Cu2HfTe2Se (C2/m) by DFT (r2SCAN) → static dielectric constant 14.7
Ga2MoO6 (gallium molybdenum oxide) (P4_2/mnm) by DFT (r2SCAN) → optical dielectric constant 5.99, ionic part of the relative permittivity 42.5, n 2.45, birefringence 0.161, optical reflectivity at photon energies below Eg 0.176, electronic polarizability αe 13.8 Å³ per formula unit
Rb3Co(CN)6 (P21/c) by hybrid DFT (HSE06) → optical dielectric constant 2.32, n 1.52, birefringence 0.015, optical reflectivity at photon energies below Eg 0.043, electronic polarizability αe 23.2 Å³ per formula unit
Ir3Si4 (iridium silicide) (Pnma), at 600 K by DFT (r2SCAN) → frequency at which the normalised accumulated lattice thermal conductivity reaches 50% 62 1/cm, frequency at which the normalised accumulated lattice thermal conductivity reaches 90% 142 1/cm
Ca3InN3 (Cmcm), at 600 K by DFT (r2SCAN) → single-grain lattice thermal conductivity κl (a axis, 100 nm grain) 2.1 W/m·K, κL along b in a single 100 nm grain 1.8 W/m·K, c-axis lattice thermal conductivity of a single 100 nm grain 2.2 W/m·K
Ga2S3 (gallium sulfide) (Cmc2_1) by r2SCAN+rVV10 (remark: without LO-TO splitting) → highest optical phonon frequency at Γ 405 1/cm [expt.: Ga2S3 (Cc): highest zone-centre phonon = 411 cm⁻¹ (powder, infrared spectroscopy)]
CuCo2O4 (Imma), at 300 K by r2SCAN+U → median mean free path Λ of thermal energy carriers 170 nm, median group velocity of heat-carrying phonons 3.8 km s⁻¹, median lifetime of the phonons responsible for heat conduction 42 ps
PbS3 (P21/m), holes by HSE06 + spin-orbit coupling → maximum power factor per unit relaxation time (PF/τ) at room temperature 4.0 ×10¹⁰ W/(m K² s), maximum power factor per unit relaxation time (PF/τ) at 600 K 11 ×10¹⁰ W/(m K² s), maximum power factor per unit relaxation time (PF/τ) at 900 K 20 ×10¹⁰ W/(m K² s)
intermetallic Sc3Mg3PdPt2 (P-62m) by PBEsol + spin-orbit coupling → energy below which phonons contribute half of the electrical resistivity at 77 K 6.2 meV
BeAs2 (beryllium arsenide) (C2/c), at 600 K by DFT (r2SCAN) → a-axis lattice thermal conductivity 20 W/m·K, lattice thermal conductivity along [010] 20 W/m·K, c-axis lattice thermal conductivity 18 W/m·K
Ag2TeS3 (Cc), electrons by HSE06 + spin-orbit coupling → 600 K Seebeck coefficient when doped to 1e+18 carriers per cubic centimeter -654 μV/K, 600 K Seebeck coefficient when doped to 1e+19 carriers per cubic centimeter -456 μV/K, 600 K Seebeck coefficient when doped to 1e+20 carriers per cubic centimeter -261 μV/K, 600 K Seebeck coefficient when doped to 1e+21 carriers per cubic centimeter -93 μV/K
W2MoTe2S4 (P3m1) by hybrid DFT (HSE06) → optical dielectric constant 12.3, n 3.50, birefringence 1.658, optical reflectivity at photon energies below Eg 0.309, electronic polarizability αe 35.5 Å³ per formula unit